In experiments on unstrained Pb3O4 (P42/mbc), the density is 8.8 g/cm³ (powder, red lead pigment, specific gravity). hybrid DFT (HSE06) gives Pb3O4 (space group Pbam) (-0.5% uniaxial strain along [100]) a unit-cell parameter a of 7.110 Å, a unit-cell edge length b of 9.951 Å, a c-axis length of 3.439 Å, a calculated density of 9.357 g/cm3, an average nearest-neighbor distance of 2.205 Å and a shortest O–neighbor distance in the first coordination shell of 2.142 Å.
Measurements on C2H8FN4O4P (Cc) find a = 6.657, b = 6.995, c = 16.288 Å (single crystal, 119.8 K, single-crystal X-ray diffraction, on the paper's own axes). HSE06+D3 gives C₂H₈FN₄O₄P (space group No. 9) (-0.8% uniaxial strain along [001]) a unit-cell parameter a of 6.560 Å, a unit-cell edge length b of 6.983 Å, a c-axis length of 16.18 Å, a calculated density of 1.825 g/cm3, an average nearest-neighbor distance of 1.151 Å and a shortest P–neighbor distance in the first coordination shell of 1.482 Å.
DFT (r2SCAN) predicts that Ag₉Cu (space group No. 12) (-1% uniaxial strain along [001]) has a unit-cell parameter a of 20.43 Å, a unit-cell edge length b of 2.864 Å, a c-axis length of 5.773 Å, a calculated density of 10.27 g/cm3, an average nearest-neighbor distance of 2.819 Å and a shortest Ag–neighbor distance in the first coordination shell of 2.778 Å.
hybrid DFT (HSE06) gives ZnMn₂TiO₆ (space group No. 146) (-0.75% biaxial strain in the (0001) plane) a unit-cell parameter a of 4.989 Å, a c-axis length of 14.16 Å, a calculated density of 5.207 g/cm3, an average nearest-neighbor distance of 1.906 Å, a shortest Mn–neighbor distance in the first coordination shell of 1.869 Å and a longest Mn bond length in the first coordination shell of 2.259 Å.
As measured, Cu3PSe4 (enargite, orthorhombic, Pmn21) has a = 7.697, b = 6.661, c = 6.381 Å (powder XRD with Rietveld refinement, on the paper's own axes). DFT (r2SCAN) gives enargite-type copper selenophosphate (+3% uniaxial strain along [100]) a unit-cell parameter a of 7.905 Å, a unit-cell edge length b of 6.582 Å, a c-axis length of 6.347 Å, a calculated density of 5.405 g/cm3, an average nearest-neighbor distance of 2.319 Å and a shortest P–neighbor distance in the first coordination shell of 2.262 Å.
In experiments on TaNO (baddeleyite (monoclinic), P21/c), a = 4.967, b = 5.035, c = 5.183 Å (300 K, powder XRD, on the paper's own axes). hybrid DFT (HSE06) gives beta-TaNO (space group P21/c) (at 10 GPa) a unit-cell parameter a of 4.903 Å, a unit-cell edge length b of 4.988 Å, a c-axis length of 5.111 Å, a calculated density of 11.37 g/cm3, an average nearest-neighbor distance of 2.005 Å and a shortest Ta–neighbor distance in the first coordination shell of 1.992 Å.
Experiment gives unstrained Ge2Bi2Te5 (P-3m1) a = 4.299 Å (powder X-ray diffraction). Experiment gives unstrained Ge2Bi2Te5 (trigonal, P-3m1) a density of 7.17 g/cm³ (293 K, calculated from lattice parameters). r²SCAN+rVV10 gives hexagonal Ge2Bi2Te5 (space group P-3m1) (-0.8% biaxial strain in the (0001) plane) a unit-cell parameter a of 4.270 Å, a c-axis length of 17.62 Å, a calculated density of 7.168 g/cm3, an average nearest-neighbor distance of 3.004 Å, a shortest Bi–neighbor distance in the first coordination shell of 3.038 Å and a longest Bi bond length in the first coordination shell of 3.259 Å.
DFT (r2SCAN) gives Mg₂Sc₂Ti (space group No. 139) a unit-cell parameter a of 3.199 Å, a c-axis length of 21.57 Å, a calculated density of 2.805 g/cm3 and an average nearest-neighbor distance of 3.056 Å.
DFT (r2SCAN) gives NbWC₂ (space group No. 25) (+3% uniaxial strain along [100]) a unit-cell parameter a of 2.937 Å, a unit-cell edge length b of 8.930 Å, a c-axis length of 5.128 Å, a calculated density of 11.14 g/cm3, an average nearest-neighbor distance of 2.236 Å and a shortest W–neighbor distance in the first coordination shell of 2.218 Å.
In the lab, SiC (R3m) shows a = 3.08, c = 211.4 Å (84R). In the lab, SiC (phase not stated) shows a density of 3.2 g/cm³ (fibre). hybrid DFT (HSE06) gives 87R-silicon carbide a unit-cell parameter a of 3.074 Å, a c-axis length of 218.7 Å, a calculated density of 3.238 g/cm3, an average nearest-neighbor distance of 1.882 Å, a shortest C–neighbor distance in the first coordination shell of 1.881 Å and a longest C bond length in the first coordination shell of 1.890 Å.
DFT (r2SCAN) gives In₄NPSb₂ (space group No. 160) a unit-cell parameter a of 4.235 Å, a c-axis length of 42.44 Å, a calculated density of 5.650 g/cm3, an average nearest-neighbor distance of 2.509 Å, a shortest N–neighbor distance in the first coordination shell of 2.161 Å and a longest N bond length in the first coordination shell of 2.161 Å.
As measured, C14H8Se2 (P21/c) has a = 12.037, b = 6.025, c = 8.42 Å (on the paper's own axes). HSE06+D3 predicts that C₁₄H₈Se₂ (space group No. 14) (at 3 GPa) has a unit-cell parameter a of 11.56 Å, a unit-cell edge length b of 5.781 Å, a c-axis length of 7.549 Å, a calculated density of 2.312 g/cm3, an average nearest-neighbor distance of 1.222 Å and a shortest Se–neighbor distance in the first coordination shell of 1.861 Å.
r²SCAN+D3(BJ) gives SbSe2 (space group C2/m) (started as C2/m) a unit-cell parameter a of 16.30 Å, a unit-cell edge length b of 4.055 Å, a c-axis length of 12.18 Å, a calculated density of 5.666 g/cm3, an average nearest-neighbor distance of 2.523 Å and a conventional unit cell angle β of 125.5 °.
Measurements on C14H14N4O6 (P-1) find a = 3.671, b = 7.603, c = 12.478 Å (single crystal, 100 K, single-crystal X-ray diffraction, on the paper's own axes). HSE06+D3 predicts that C₁₄H₁₄N₄O₆ (space group No. 2) (at 0.5 GPa) has a unit-cell parameter a of 3.681 Å, a unit-cell edge length b of 7.405 Å, a c-axis length of 12.28 Å, a calculated density of 1.675 g/cm3, an average nearest-neighbor distance of 1.133 Å and a shortest N–neighbor distance in the first coordination shell of 1.017 Å.
As measured, unstrained Ru (hcp, P63/mmc) has a = 2.71 Å. As measured, unstrained Ru (hexagonal, P63/mmc) has a density of 12.4 g/cm³. DFT (r2SCAN) gives hcp Ru (space group P63/mmc) (+1.5% uniaxial strain along [11-20]) a unit-cell parameter a of 2.711 Å, a c-axis length of 4.252 Å, a calculated density of 12.29 g/cm3, an average nearest-neighbor distance of 2.639 Å, a shortest Ru–neighbor distance in the first coordination shell of 2.639 Å and a longest Ru bond length in the first coordination shell of 2.749 Å.
DFT (r2SCAN) predicts that TiRh₄Zn₂Ge (space group No. 123) (-1% biaxial strain in the (001) plane) has a unit-cell parameter a of 4.167 Å, a calculated density of 10.19 g/cm3 and an average nearest-neighbor distance of 2.586 Å.
DFT-PBEsol predicts that RhCoNi₂Ag₂ (space group No. 8) has a unit-cell parameter a of 9.871 Å, a unit-cell edge length b of 2.668 Å, a c-axis length of 6.206 Å, a calculated density of 10.43 g/cm3, an average nearest-neighbor distance of 2.495 Å and a conventional unit cell angle β of 105.4 °.
DFT (r2SCAN) predicts that Ni2Ag4Cu3Sn3 (space group P3m1) has a unit-cell parameter a of 4.445 Å, a c-axis length of 11.20 Å, a calculated density of 9.495 g/cm3 and an average nearest-neighbor distance of 2.649 Å.
DFT (r2SCAN) predicts that LaAgZn₂ (space group No. 225) has a unit-cell parameter a of 6.918 Å, a calculated density of 7.574 g/cm3 and an average nearest-neighbor distance of 2.996 Å.
In experiments on BaS (Fm-3m), a = 6.387 Å (rocksalt, literature experiment) and the density is 4.3 g/cm³ (cubic, 293 K). DFT (r2SCAN) gives rock-salt BaS (space group Fm-3m) a unit-cell parameter a of 6.425 Å, a calculated density of 4.242 g/cm3 and an average nearest-neighbor distance of 3.213 Å.
DFT (r2SCAN) predicts that WMoIrCu (space group Pmm2) (-1% uniaxial strain along [010]) has a unit-cell parameter a of 2.735 Å, a unit-cell edge length b of 4.329 Å, a c-axis length of 4.828 Å, a calculated density of 15.56 g/cm3, an average nearest-neighbor distance of 2.676 Å and a shortest Mo–neighbor distance in the first coordination shell of 2.676 Å.
r²SCAN+D3(BJ) predicts that C₂I₄O₂Pt₂ (space group No. 15) has a unit-cell parameter a of 10.66 Å, a unit-cell edge length b of 8.964 Å, a c-axis length of 13.03 Å, a calculated density of 5.481 g/cm3, an average nearest-neighbor distance of 1.879 Å and a conventional unit cell angle β of 111.9 °.
DFT (r2SCAN) gives HgTl₂PbBr₄ (space group No. 12) (-1.5% biaxial strain in the (100) plane) a unit-cell parameter a of 14.16 Å, a unit-cell edge length b of 4.463 Å, a c-axis length of 9.315 Å, a calculated density of 6.870 g/cm3, an average nearest-neighbor distance of 3.130 Å and a shortest Hg–neighbor distance in the first coordination shell of 3.520 Å.
DFT (r2SCAN) predicts that Sr₂InBi₅ (space group No. 65) has a unit-cell parameter a of 9.735 Å, a unit-cell edge length b of 10.27 Å, a c-axis length of 5.075 Å, a calculated density of 8.742 g/cm3, an average nearest-neighbor distance of 3.490 Å and a shortest Sr–neighbor distance in the first coordination shell of 3.517 Å.